Calculated properties

At the GGA-PBE level, orthorhombic TmFeBi₃ (#57) shows a volume of 25.6 Å^3/atom.
At the HSE06@PBE level, cubic Zn₂SiO₄ (#227) shows a calculated band gap of 4.54 eV. In the lab, Zn2SiO4 (willemite, R-3) shows a band gap of 5.4 eV.
At the GGA-PBE level, AuCuIn4 (I422) (remark: without LO-TO splitting) shows a highest phonon wavenumber at q = 0 (without LO–TO splitting) of 180 cm^-1.
According to GGA-PBE, IrNiCu4Ga4 (P4mm) (remark: doubtful: it includes the strain energy of another functional's geometry) has a formation energy of -0.08 eV per atom.
At the PET-OMat-S (machine-learned potential) level, Cu (Fm-3m) shows a bulk modulus of 145 GPa. Measurements on Cu (Fm-3m) find a bulk modulus of 140 GPa (cold-drawn).
At the revPBE level, HfSn3O8 (Cm) (remark: doubtful: it includes the strain energy of another functional's geometry) shows a formation energy of -1.86 eV per atom.
At the r²SCAN level, Ruddlesden-Popper Sr₂TiO₄ shows a cell length a of 3.894 Å, a unit-cell parameter c of 12.61 Å, a calculated density of 4.985 g/cc and a mean distance to the closest neighbouring atom of 2.113 Å. When Sr2TiO4 (I4/mmm) is measured, a = 3.885, c = 12.59 Å (powder diffraction) and the density is 4.7 g/cm³.
According to bond-order (force field), GaAs (biaxially strained by +2% in the (001) plane) has a strain energy of 6.778 meV atom⁻¹ and a ⟨σ∥⟩ (tension positive) of 2.351 GPa.
At the GFN1-xTB (tight binding) level, orthorhombic ordered Si₀.₅Sn₀.₅ (#69) (remark: doubtful: it relaxed to a cell whose proportions differ from the given one's by over 8%; without LO-TO splitting) shows a highest phonon wavenumber at q = 0 (without LO–TO splitting) of 497 cm^-1.
At the TPSS level, hexagonal MnTe (#194) (uniaxially strained by -2% along [112̄0]) (remark: not the ground state) shows a magnetic moment per atom of 1.93 Bohr magnetons per atom.
According to revPBE+D3(BJ), AgBiSeTe (R3m) (-1.2% biaxial strain in the (11-20) plane) has a hole effective mass (harmonic mean over directions) of 0.252 m_0, a strain energy of 0.387 meV atom⁻¹ and a ⟨σ∥⟩ (tension positive) of -0.166 GPa.
According to SCAN, cubic CrSi (#216) (remark: doubtful: it includes the strain energy of another functional's geometry) has a total energy with respect to the P213 structure of 1238 meV atom⁻¹.